DFT results

orthorhombic K<sub>2</sub>OsCl<sub>4</sub>Br<sub>2</sub> (#44), 0.5 GPa by GGA-PBEsol => lattice constant a 6.981 Å, lattice constant b 9.686 Å, lattice constant c 6.931 Å, density 4.039 g/cm³, mean distance to the nearest neighbour 2.605 Å, shortest distance from Os to its first shell of neighbours 2.320 Å
In3Na5O4 (C2/m) by SevenNet-0 (machine-learned potential) => formation energy -1.01 eV per atom
tetragonal barium metatitanate (#99), [001] axis strained uniaxially by +2.4% by GGA-PBE (remark: without LO-TO splitting) => highest zone-center phonon frequency 604 cm⁻¹ [observed: unstrained BaTiO3 (tetragonal perovskite, P4mm): highest zone-centre phonon 520 cm⁻¹ (powder, 300 K, Raman spectroscopy)]
tetragonal Co<sub>4</sub>SiSb<sub>2</sub> (#140) by GGA-PBE => volume 14.2 Å³ per atom
cubic LaOs<sub>4</sub>Bi<sub>12</sub> (#204) by GGA-PBE => volume 28.0 Å³ per atom
trigonal ordered GaSe<sub>0.75</sub>S<sub>0.25</sub> (#156) by PBE+D3(BJ) => formation energy -0.60 eV per atom
YAgO2 (P-6m2), started as P3m1 by MACE-MPA-0 (machine-learned potential) => energy relative to the P-6m2 structure 0.00 meV/atom
tetragonal copper(II) sulphide (CuS) (#131), [110] axis strained uniaxially by +0.5% by GGA-PBE => density of states within about 0.2 eV of the Fermi level 0.398 states/eV per atom, mean Fermi velocity 6.138 10⁵ m/s, energy relative to the unstrained cell 0.004 meV/atom, uniaxial stress, positive in tension 0.064 GPa